Calculations on C-precovered Mo(321) (7.2 C per nm²) with adsorbed H2 (surface cell area 1.11 nm²) with rev-vdW-DF2 (remark: the surface itself rearranges) yield a shortest bond from adsorbate H to surface Mo of 1.96 Å and a H-H bond length within the adsorbate of 0.84 Å.
With ωB97M-V//ωB97X-D3(BJ), we obtain for the product complex of the gas-phase ligand exchange Ta((CH3)3CN)(N(CH3)2)3 + AlH3 → TaH((CH3)3CN)(N(CH3)2)2 + AlH2(N(CH3)2) (singlet) (remark: not checked against measurements) an enthalpy at 298 K relative to the separated reactants of -183.2 kJ/mol.
With PBE0-D3(BJ)//ωB97X-D3(BJ), we obtain for the gas-phase dissociative electron attachment e⁻ + AlF3(SMe2) → AlF3⁻ + Me2S (remark: not checked against measurements) a thermochemical threshold energy at 0 K of 0.28 eV.
Calculations on the gas-phase proton-transfer reaction ZrF4 + HCOOH → Zr(HCOO)F3 + HF with CCSD(T)//ωB97X-D3(BJ) (remark: the same calculation in ωB97M-V missed its lab check on transition metals' reaction enthalpies) yield a reaction enthalpy at 298 K of 5.1 kJ/mol.
Calculations on N substituting for S in free-standing monolayer 2H-WS2 with hybrid DFT (HSE06) (remark: not checked against measurements) yield a formation energy when neutral (from N2 gas and α-S) of 2.07 eV.
With ωB97M-V//ωB97X-D3(BJ), we obtain for the exchange reaction ZrF4(g) + Si2H6(g) → ZrHF3(g) + SiH3SiH2F(g) (remark: not checked against measurements; the saddle lies below the separated products) an activation enthalpy at 298 K (from separated reactants, singlet path) of 90.3 kJ/mol.
Calculations on initially bare Pd(110), after adsorbing 7.0 Cl per nm² (0.86 nm² cell) with r2SCAN+rVV10 (remark: from a provisional projection; its electronic state is in doubt; r2SCAN+rVV10's magnetism here may be an artefact) yield a mean Cl-Pd ICOHP (added Cl bonded to 2 Pd) of -1.94 eV and a mean Cl-Pd bond order ICOBI (added Cl bonded to 2 Pd) of 0.29.
With LC-ωPBE-D3(BJ)/SMD//B3LYP-D4, we obtain for the wet-etch step in which aqueous OH⁻ breaks the B-O bond of the B2O3 cluster model B(OH)2-OB(OH)2 (with 3 extra explicit water molecules and 1 M etchant, via an associative route) (remark: this method missed its lab check) a Gibbs energy barrier at 25 °C (largest rise from the reactants or any minimum reached first) of 47.8 kJ/mol and a log10 of the Eyring rate per bond in s⁻¹ (25 °C, 1 mol/L of etchant) of 4.4.
With r2SCAN-D4/SMD//B3LYP-D4, we obtain for the aqueous cleavage of the Si-Si bond of SiF-Si under the dimer of a nine-atom cage cut from Si(100) and capped with H (a cluster model of silicon) by F⁻ (3 further explicit waters, etchant at 1 mol/L, associative path) (remark: this method missed its lab check; in ωB97M-V/SMD it lies below a neighboring minimum, so is no barrier from that side) a Gibbs energy of the first transition state relative to the separated reactants (Si-F forms, 25 °C) of 24.9 kJ/mol.
Calculations on Bi_Si in beta-silicon nitride (total spin moment of 1 μB in the 0 charge state and 0 μB in the -1 charge state, with a metastable structure in the -1 charge state) with hybrid DFT (HSE06) (remark: one charge is never the lowest (negative U)) yield a transition level above valence band (0/-1) of 2.75 eV and a transition level below conduction band (0/-1) of 3.01 eV.
Calculations on the reaction CH2NC(CH3)NC* → CHNC(CH3)NC* + H* on Co/Si-terminated CoSi(100) with optB88-vdW//rev-vdW-DF2 (remark: the same calculation in rev-vdW-DF2 missed its lab check) yield an activation barrier from the adsorbed reactant of 0.82 eV.
With optB88-vdW//rev-vdW-DF2, we obtain for surface decomposition of AlH(CH3)2I* to Al(CH3)2I* + H* on the Al termination of Al3Ta(110) (remark: this method puts whole depositions too far uphill) a reaction energy (each species adsorbed separately) of 0.18 eV.
Calculations on a Si atom (bonded to H and 3 N) of intact adsorbed SiH(NMe2)3 on bare Cu(111) (coverage 1.14 per nm²) with PBEsol ΔSCF on r2SCAN+rVV10 geometries (remark: its lab check passed, but had no case like this) yield a core-level Si 2p3/2 binding energy (from the Fermi level, calibrated to one measured line) of 101.03 eV.
With B2GP-PLYP-D3(BJ)//ωB97X-D3(BJ), we obtain for the gas-phase ion-pair formation e⁻ + RuMeF2 → RuF2⁻ + CH3⁺ + e⁻ (remark: not checked against measurements) a thermochemical threshold energy at 0 K of 9.74 eV.
With RPBE//r2SCAN+rVV10, we obtain for the reaction Cr* + Hhfac(g) → Cr(hfac)* + H* (on O) at a top Cr atom (originally bonded to 5 O) on bare Cr2O3(01-12) (1.32 nm² cell) (remark: not checked against measurements) a reaction energy of the ligand's uptake of -0.89 eV.
Calculations on the H_i-C_Si associate in Si (silicon) (charge -1, atom: Si with 3 Si at 2.29 to 2.30 Å, 2.0 Å from the defect) with PBEsol ΔSCF on r2SCAN geometries (remark: such values missed their lab check; one k-point can split like atoms by about 0.3 eV; the frozen core may make Si's shifts 10 to 20% too large; less sure, as charge may have moved towards the hole) yield a core-level Si 2p binding-energy shift (relative to the perfect crystal) of -1.23 eV.
With optB88-vdW//rev-vdW-DF2, we obtain for the elementary step SiCl2N(CH3)2* → SiClN(CH3)2* + Cl* at the Ni/Si-terminated (111) surface of NiSi (remark: not checked against measurements; the surface itself rearranges) a reaction energy (each species adsorbed separately) of -0.40 eV.
Calculations on Ruddlesden-Popper Sr4Ti3O10 with 1 La for Sr and 1 Al for Ti in 2 formula units (lowest arrangement found, stress-free, space group C2, the ideal Ruddlesden-Popper cell's axes a ≤ b) with r2SCAN+rVV10 (remark: this method missed its lab check; the soft mode is very sensitive to the pseudopotentials) yield a soft-mode frequency along a of 55 cm-1, a soft-mode frequency along b of 80 cm-1, a soft-mode frequency along c of 194 cm-1, a soft-mode share of the ionic permittivity along a of 0.12, a soft-mode share of the ionic permittivity along b of 0.13 and a soft-mode share of the ionic permittivity along c of 0.21.
Calculations on a single Hf adatom on graphene with r2SCAN+rVV10 (remark: functionals disagree on its spin) yield a distance to the nearest C atom (at its lowest site) of 2.43 Å, a height above the clean surface's outermost atom (at its lowest site) of 1.95 Å, a Bader charge (at its lowest site) of 0.91 e and a magnitude of its Hirshfeld spin moment (at its lowest site) of 2.33 μB.
Calculations on the fragmentation of gaseous GeCl(OH)2 into GeCl(OH) and OH⁻ upon electron capture with PBE0-D3(BJ)//ωB97X-D3(BJ) (remark: not checked against measurements) yield a thermochemical threshold energy at 0 K of 0.51 eV.
In experiments on MoB (Cmcm), a = 3.142, b = 8.496, c = 3.072 Å (on the paper's own axes). Calculations on beta-molybdenum monoboride [Cmcm] (axis convention c < a < b) with DFT-PBEsol yield a lattice constant a of 3.132 Å, a lattice constant b of 8.458 Å and a lattice constant c of 3.070 Å.
With DFT (LDA), we obtain for perovskite SrHfO3 with 1 Al for Hf and 1 F for O in 8 formula units (lowest arrangement found, stress-free, space group P1, pseudocubic axes a ≤ b ≤ c) (remark: not checked against measurements) a lattice constant a of 4.002 Å, a lattice constant b of 4.005 Å, a lattice constant c of 4.018 Å, a volume per formula unit of 64.39 Å³, a mean bond angle at the anions that join octahedra of 157.6 degrees and a largest deviation of a cell angle from 90° of 0.1 degrees.
Calculations on Bi3Se4 [R-3m] (r2SCAN structure) with DFT-PBEsol (remark: without dispersion, so weakly bound layers or chains may lie too far apart) yield a ballistic conductance per area (across the (0001) plane) of 0.111 ×10¹⁵ S/m², a ballistic conductance per area (across the (10-10) plane) of 0.264 ×10¹⁵ S/m², a ballistic conductance per area (across the (11-20) plane) of 0.275 ×10¹⁵ S/m² and a ballistic conductance per area (across the (10-11) plane) of 0.262 ×10¹⁵ S/m².
Calculations on the aqueous species HfF5(OH)²⁻ (octahedral coordination, spin singlet) with ωB97M-V/SMD//B3LYP-D4 with no outer waters yield an intrinsic atomic orbital charge on Hf of 1.81 e, a mean intrinsic atomic orbital charge per F ligand of -0.65 e, an intrinsic atomic orbital charge on the hydroxide ligand of -0.58 e and an intrinsic atomic orbital charge on the most positive H of 0.383 e.
With optB88-vdW//rev-vdW-DF2, we obtain for cyclo[CH2CH2CH2CHCH] adsorbed on Al/Rh-terminated RhAl(110) (remark: the same calculation in rev-vdW-DF2 missed its lab check on binding energies) a harmonic free energy of adsorption at 10 Pa (200 °C) of 0.19 eV, a harmonic free energy of adsorption at 10 Pa (300 °C) of 0.46 eV and a harmonic free energy of adsorption at 10 Pa (400 °C) of 0.73 eV.
With LAK on r2SCAN geometries, we obtain for an O atom (bonded to 2 In and 1 Ga; 3.06 Å from the defect) at an O vacancy holding one H (charge +1; as H on metal; the missing O was bonded to 2 In and 1 Ga; nearest metals In at 1.9 Å, In at 2.1 Å, Ga at 2.6 Å, Ga at 3.1 Å and Ga at 3.3 Å) in amorphous In-Ga-O with In:Ga = 2:1 (remark: such values missed their lab check; a learned potential made the glass) a quadrupole coupling C_Q of ¹⁷O of 5.74 MHz.
Calculations on a polar Pca2_1 Hf0.5Zr0.5O2(001) slab between the Ti faces of two TiN(111) electrodes shorted together (8 cation planes thick, ordered alloy, rock-salt TiN strained to fit the film, abrupt single-domain model, polarization counted from cubic fluorite, with 1/2 F added for each outermost cation at its top interface, at the bottom electrode) with RPBE on r2SCAN+rVV10 geometries (remark: the same calculation in r2SCAN+rVV10 missed its lab check; sensitive to spin; includes any change in the interface's bonding) yield a change in the electron barrier on polarization switching (pointing away from the electrode minus toward it) of 0.35 eV.
Calculations on the gas-phase dissociative ionization e⁻ + BH(OiPr) → BH + OiPr⁺ (rearranged) + 2 e⁻ with PBE0-D3(BJ)//ωB97X-D3(BJ) (remark: not checked against measurements) yield a thermochemical threshold energy at 0 K of 11.01 eV.
With hybrid DFT (HSE06), we obtain for a Si vacancy near the SiO2/4H-SiC(0001) and (000-1) interfaces (SiO2/4H-SiC(0001) (Si face) interface 1, site in the 4H-SiC 5.8 Å from the interface, 4 C neighbours) (remark: one site in one model) a net spin moment (charge state -3) of 1 μB, a shortest distance across the vacancy, C-C (charge state -3) of 3.12 Å and a largest Hirshfeld spin of one atom, on C (charge state -3) of 0.54 μB.
Calculations on the gas-phase reaction [BH2(OtBu)]2 → 2 BH2(OtBu) with ωB97M(2)//PBE0-D3(BJ) (remark: not checked against measurements) yield a dissociation enthalpy at 298 K of 47.2 kJ/mol.
With scalar-relativistic MP2, we obtain for an isolated pair of neutral In and W atoms (lowest electronic state found, relative to the separate atoms) (remark: not checked against measurements) an interaction energy (0.45 Å apart) of 5555.2 eV, an interaction energy (0.9 Å apart) of 433.7 eV and an interaction energy (1 Å apart) of 271.4 eV.
Calculations on an O atom (bonded to 3 Ga at 1.84 to 1.91 Å) in amorphous Ga2O3 (defect-free, quenched sample 3) with DFT (r2SCAN) (remark: such values missed their lab check; a learned potential made the glass) yield a quadrupole coupling C_Q of ¹⁷O of 6.58 MHz and a field-gradient asymmetry η of 0.21.